First-principles data

* VNbCN in P3m1, -3% biaxial strain in the (0001) plane: r2SCAN lattice parameter along the a axis 2.851 Å, cell parameter along the c axis 5.350 Å, ρ 7.489 g cm⁻³, average nearest-neighbor distance 2.086 Å, shortest C–neighbor distance in the first coordination shell 2.041 Å, maximum first-shell bond length around carbon 2.164 Å
* C4 Dy1 Mn1 in Pbam, No. 55: PBE lattice parameter along the a axis 6.845 Å, b lattice parameter 9.813 Å, cell parameter along the c axis 3.296 Å
* TiWSi4 in F222, +0.8% biaxial strain in the (001) plane: PBEsol lattice parameter along the a axis 4.691 Å, b lattice parameter 8.259 Å, cell parameter along the c axis 8.503 Å, ρ 6.937 g cm⁻³, average nearest-neighbor distance 2.503 Å, shortest Ti–neighbor distance in the first coordination shell 2.540 Å
* double perovskite strontium zinc tungstate in P2₁/c, No. 14, uniaxially strained by +1.5% along [010]: PBEsol lattice parameter along the a axis 5.596 Å, b lattice parameter 5.691 Å, cell parameter along the c axis 9.648 Å, ρ 6.902 g cm⁻³, average nearest-neighbor distance 2.058 Å, shortest W–neighbor distance in the first coordination shell 1.924 Å; vs lab value: Sr2ZnWO6 (P21/c): a = 5.632 Å (powder XRD, on the paper's own axes)
* Ge2 Si1 Sn1 in R3m, No. 160, uniaxially strained by -1.6% along [0001]: PBE lattice parameter along the a axis 4.185 Å, cell parameter along the c axis 20.20 Å, ρ 4.748 g cm⁻³, average nearest-neighbor distance 2.478 Å, shortest Ge–neighbor distance in the first coordination shell 2.396 Å, maximum first-shell bond length around germanium 2.661 Å
* Bi2 Ga2 Ni2 O9 in Pbam, No. 55: PBE+U lattice parameter along the a axis 7.909 Å, b lattice parameter 8.545 Å, cell parameter along the c axis 5.902 Å
* B2 ZnRh: PBEsol lattice parameter along the a axis 2.975 Å, ρ 10.61 g cm⁻³, average nearest-neighbor distance 2.577 Å; vs lab value: a = 3.009 Å (X-ray diffraction)
* Nb1 O4 V1 in Pc, No. 7: PBEsol lattice parameter along the a axis 5.535 Å, b lattice parameter 4.699 Å, cell parameter along the c axis 5.542 Å, ρ 5.314 g cm⁻³, average nearest-neighbor distance 1.933 Å, cell angle beta (conventional cell) 115.7 °
* F8 Pd1 Pt1 in C2, No. 5: PBE lattice parameter along the a axis 9.495 Å, b lattice parameter 6.083 Å, cell parameter along the c axis 6.704 Å, ρ 5.479 g cm⁻³, average nearest-neighbor distance 1.926 Å, cell angle beta (conventional cell) 134.8 °
* Br1 Cl2 K3 in P3̄m1, No. 164, ε_biax = +2% in the (0001) plane: PBE lattice parameter along the a axis 5.556 Å, cell parameter along the c axis 6.696 Å, ρ 2.487 g cm⁻³, average nearest-neighbor distance 3.285 Å, shortest Br–neighbor distance in the first coordination shell 3.348 Å, maximum first-shell bond length around bromine 3.419 Å
* Li2 Nb1 Se2 in P4̄m2, No. 115: r2SCAN lattice parameter along the a axis 4.171 Å, cell parameter along the c axis 5.882 Å, ρ 4.296 g cm⁻³, average nearest-neighbor distance 2.549 Å, shortest Li–neighbor distance in the first coordination shell 2.564 Å, maximum first-shell bond length around lithium 2.564 Å
* C5 Ta4 Zr1 in R3̄m, No. 166, ε_biax = -3% in the (0001) plane: PBEsol lattice parameter along the a axis 3.072 Å, cell parameter along the c axis 39.72 Å, ρ 13.43 g cm⁻³, average nearest-neighbor distance 2.201 Å, shortest C–neighbor distance in the first coordination shell 2.182 Å, maximum first-shell bond length around carbon 2.280 Å
* Fe2 Ni1 Ru1 in P4/mmm, No. 123, uniaxially strained by +2% along [001]: PBEsol lattice parameter along the a axis 2.960 Å, cell parameter along the c axis 5.301 Å, ρ 9.709 g cm⁻³, average nearest-neighbor distance 2.453 Å, shortest Ru–neighbor distance in the first coordination shell 2.528 Å, maximum first-shell bond length around ruthenium 2.650 Å
* CaMn4O8 in R-3m: PBEsol lattice parameter along the a axis 5.610 Å, cell parameter along the c axis 16.65 Å, ρ 4.257 g cm⁻³, average nearest-neighbor distance 1.945 Å, shortest O–neighbor distance in the first coordination shell 1.896 Å, maximum first-shell bond length around oxygen 1.934 Å
* As1 Nb4 P3 in Pmm2, No. 25: PBEsol lattice parameter along the a axis 3.339 Å, b lattice parameter 3.357 Å, cell parameter along the c axis 11.37 Å, ρ 7.029 g cm⁻³, average nearest-neighbor distance 2.528 Å
* TaMoS4 in Cm: PBE+D3(BJ) lattice parameter along the a axis 11.91 Å, b lattice parameter 3.234 Å, cell parameter along the c axis 5.611 Å, ρ 6.306 g cm⁻³, average nearest-neighbor distance 2.421 Å, cell angle beta (conventional cell) 99.07 °
* Cd1 Ge1 In2 O6 in P6̄m2, No. 187, external pressure of 2.5 GPa: r2SCAN lattice parameter along the a axis 3.484 Å, cell parameter along the c axis 12.26 Å, ρ 6.582 g cm⁻³, average nearest-neighbor distance 1.984 Å, shortest Cd–neighbor distance in the first coordination shell 2.011 Å, maximum first-shell bond length around cadmium 2.011 Å
* Br3 Cl3 Cs2 Pb2 in P4̄m2, No. 115, ε_biax = -1% in the (001) plane: PBEsol lattice parameter along the a axis 5.691 Å, cell parameter along the c axis 11.53 Å, ρ 4.564 g cm⁻³, average nearest-neighbor distance 3.071 Å, shortest Cs–neighbor distance in the first coordination shell 3.945 Å, maximum first-shell bond length around cesium 4.158 Å
* GdScO3 in Pnma, -1.5% biaxial strain in the (001) plane: PBE lattice parameter along the a axis 5.697 Å, b lattice parameter 7.904 Å, cell parameter along the c axis 5.584 Å, ρ 6.610 g cm⁻³, average nearest-neighbor distance 2.135 Å, shortest Sc–neighbor distance in the first coordination shell 2.097 Å; vs lab value: GdScO3 (orthorhombic perovskite, Pnma): a = 5.745, b = 7.931, c = 5.481 Å (Pnma setting, powder X-ray diffraction, on the paper's own axes); unstrained GdScO3 (perovskite, Pnma): density = 6.638 g/cm³ (from unit-cell volume)
* O4 Si1 Sn1 in P2, No. 3: PBEsol lattice parameter along the a axis 5.752 Å, b lattice parameter 4.985 Å, cell parameter along the c axis 9.319 Å, ρ 3.931 g cm⁻³, average nearest-neighbor distance 1.716 Å, cell angle beta (conventional cell) 91.77 °
* Mo1 W1 in Cmmm, No. 65, ε_biax = -1.2% in the (001) plane: PBE lattice parameter along the a axis 3.137 Å, b lattice parameter 4.447 Å, cell parameter along the c axis 4.524 Å, ρ 14.72 g cm⁻³, average nearest-neighbor distance 2.721 Å, shortest Mo–neighbor distance in the first coordination shell 2.721 Å
* La1 Mn1 Na1 O4 in P4/nmm, No. 129: PBE+U lattice parameter along the a axis 3.750 Å, cell parameter along the c axis 12.93 Å
* LaZrBr2 in R3m: PBE+D3(BJ) lattice parameter along the a axis 3.688 Å, cell parameter along the c axis 29.36 Å, ρ 5.616 g cm⁻³, average nearest-neighbor distance 2.912 Å, shortest Zr–neighbor distance in the first coordination shell 2.784 Å, maximum first-shell bond length around zirconium 2.784 Å
* Au1 La2 Mn3 Si4 in P4̄m2, No. 115, ε_biax = +1% in the (001) plane: LDA lattice parameter along the a axis 4.095 Å, cell parameter along the c axis 10.04 Å, ρ 7.419 g cm⁻³, average nearest-neighbor distance 2.544 Å, shortest Si–neighbor distance in the first coordination shell 2.327 Å, maximum first-shell bond length around silicon 2.555 Å
* As4 Ga1 In7 P4 in Pmm2, No. 25, ε_biax = +0.8% in the (001) plane: PBE lattice parameter along the a axis 8.569 Å, b lattice parameter 8.595 Å, cell parameter along the c axis 5.961 Å, ρ 4.906 g cm⁻³, average nearest-neighbor distance 2.566 Å, shortest As–neighbor distance in the first coordination shell 2.516 Å
* Fe2 Hg5 Rh2 in Fmmm, No. 69: PBE lattice parameter along the a axis 5.533 Å, b lattice parameter 9.327 Å, cell parameter along the c axis 28.02 Å
* B3 C3 Mo1 Nb5 in P3m1, No. 156, external pressure of 2.5 GPa: r2SCAN lattice parameter along the a axis 3.254 Å, cell parameter along the c axis 15.00 Å, ρ 7.592 g cm⁻³, average nearest-neighbor distance 2.199 Å, shortest B–neighbor distance in the first coordination shell 2.047 Å, maximum first-shell bond length around boron 2.644 Å
* NiAs-type IrSn, uniaxially strained by +4.5% along [11̄00]: PBE lattice parameter along the a axis 4.144 Å, cell parameter along the c axis 5.626 Å, ρ 12.83 g cm⁻³, average nearest-neighbor distance 2.734 Å, shortest Sn–neighbor distance in the first coordination shell 2.734 Å, maximum first-shell bond length around tin 2.750 Å; vs lab value: unstrained IrSn (NiAs type, P63/mmc): a = 3.988, c = 5.567 Å
* InGa2AlSb4 in Pmm2, at 2 GPa: r2SCAN lattice parameter along the a axis 4.363 Å, b lattice parameter 4.367 Å, cell parameter along the c axis 12.36 Å, ρ 5.419 g cm⁻³, average nearest-neighbor distance 2.656 Å, shortest Ga–neighbor distance in the first coordination shell 2.636 Å
* TiTaVN3 in Imm2: r2SCAN lattice parameter along the a axis 3.010 Å, b lattice parameter 4.256 Å, cell parameter along the c axis 9.098 Å, ρ 9.168 g cm⁻³, average nearest-neighbor distance 2.103 Å
* LuTaO₄ (lutetium tantalate) in P4̄m2, No. 115: PBE lattice parameter along the a axis 3.570 Å, cell parameter along the c axis 5.397 Å, ρ 10.14 g cm⁻³, average nearest-neighbor distance 2.079 Å; vs lab value: LuTaO4 (phase not stated): density = 9.75 g/cm³
* Ge1 Pd3 Si2 Ti3 in P6̄2m, No. 189, ε_biax = -2.4% in the (0001) plane: r2SCAN lattice parameter along the a axis 6.294 Å, cell parameter along the c axis 3.871 Å, ρ 7.397 g cm⁻³, average nearest-neighbor distance 2.479 Å, shortest Ti–neighbor distance in the first coordination shell 2.658 Å, maximum first-shell bond length around titanium 3.259 Å